monoclinic Nb₃TaS₈ (P2/m) by PBE => electronic density of states near the Fermi level (within about 0.4 eV) 0.568 states/eV per atom
Mg2HfSiO6 (R3) by PBE => heat of formation -2.91 eV atom⁻¹
monoclinic GaInO₃ (Cm) by PBEsol => smallest first-neighbour distance of oxygen 1.852 angstrom, longest O bond length in the first coordination shell 2.189 angstrom
orthorhombic BC₂N (P222₁), at p = 4 GPa by PBE => computed E_g (direct) 2.124 eV
ScInN2 (R-3m) by r2SCAN => conduction-band effective mass 0.73 m0
cubic strontium fluoride (Fm3̄m), (110) plane strained biaxially by +1% by PBEsol => atomic volume 16.1 Å³ per atom [experiment: unstrained SrF2 (Fm-3m): volume 16.26 Å³/atom (diffraction)]
BiSbSe₃, 2D sheet by HSE06@PBE => computed band-gap energy 1.15 eV
Ga₃Te₂Se, 2D sheet, biaxial in-plane strain ε = +4.5% by LDA (remark: doubtful) => ionisation energy 5.37 eV
orthorhombic NiCoFeMn (Pmm2), +1.6% strain along the [100] axis, no transverse cell relaxation by MACE-MPA-0 (machine-learned potential) => strain energy E_s 1.909 meV atom⁻¹, σ (uniaxial, tension positive) 3.259 GPa
tetragonal GaAlSc₄N₆ (P4/nmm), +1.5% biaxial strain in (100), no Poisson relaxation by PBEsol (remark: doubtful: the gap is so narrow that the bands may be inverted) => conduction-band effective mass 0.22 m0
orthorhombic Mo₂WTaP₄ (Amm2), +2% biaxial strain in (001), no Poisson relaxation by r2SCAN => electronic density of states near the Fermi level (within about 0.2 eV) 0.460 states/eV per atom, strain energy E_s 20.25 meV atom⁻¹, ⟨σ_∥⟩ (tension positive) 10.63 GPa
trigonal ZnMg₂O₃ (P3̄m1) by PBEsol => ε_s 13.9
tetragonal HfGeSi₂O₈ (I4̄m2) by LDA => hole effective mass m_h* harmonically averaged over directions 2.081 m0
hexagonal Pd₆Ge₂Si (P6̄2c) by SevenNet-l3i5 (machine-learned potential) => bulk modulus B_0 164 GPa
monoclinic In₄BrClI₂ (Cm), at p = 0.5 GPa by PBEsol => atomic volume 31.4 Å³ per atom
C40 VSi2 (P6222), +2% biaxial strain in the (0001) plane by PBEsol => atomic volume 12.9 Å³ per atom [experiment: unstrained VSi2 (P6422): volume 12.82 Å³/atom (diffraction)]
orthorhombic Zn₂Ca₃SrAs₄ (Amm2) by PET-MAD-S 1.6 (machine-learned potential) => Voigt–Reuss–Hill shear modulus 14.17 GPa, Young's modulus (Voigt–Reuss–Hill average) 37.80 GPa, Poisson's ratio (Voigt–Reuss–Hill average) 0.334, polycrystalline longitudinal sound velocity 3.938 km s⁻¹, isotropic aggregate V_S 1.966 km s⁻¹, Debye temperature Θ_D from the average sound velocity 214.0 K
AsB3O6 (C2), +2% uniaxial strain along [001] by GLLB-SC => conduction-band effective mass 1.43 m0
YInN2 (P4/nmm) by PBE (remark: doubtful) => mean high-frequency relative permittivity 10.01, n_avg (long-wavelength limit, mean over directions) 3.164
Ge5Si3 (Cm) by PBE (remark: doubtful: the gap is so narrow that the bands may be crossed or inverted) => computed E_g (direct) 0.025 eV
C15 LaNi2 (Fd-3m), -3% biaxial strain in the (001) plane by PBE => theoretical density 8.688 g/cm³, mean nearest-neighbour distance 2.681 angstrom, smallest first-neighbour distance of nickel 2.529 angstrom, longest Ni bond length in the first coordination shell 2.620 angstrom, out-of-plane strain normal to (001) 3.810 %
orthorhombic W₂Se₃Te (Imm2), (010) plane strained biaxially by -1.2% by PBE+D3(BJ) (remark: doubtful) => conduction-band effective mass 0.43 m0
monoclinic FeCo₃ (C2/m), (001) plane strained biaxially by +2.4% by WC => electronic density of states near the Fermi level (within about 0.2 eV) 1.005 states/eV per atom, ⟨v_F⟩ 2.868 10⁵ m/s, near-E_F spin polarization -60.68 %, maximum site-projected spin moment 2.525 Bohr magnetons
PbSi7C4Ge4 (P3m1) by LAK => electronic density of states near the Fermi level (within about 0.4 eV) 0.234 states/eV per atom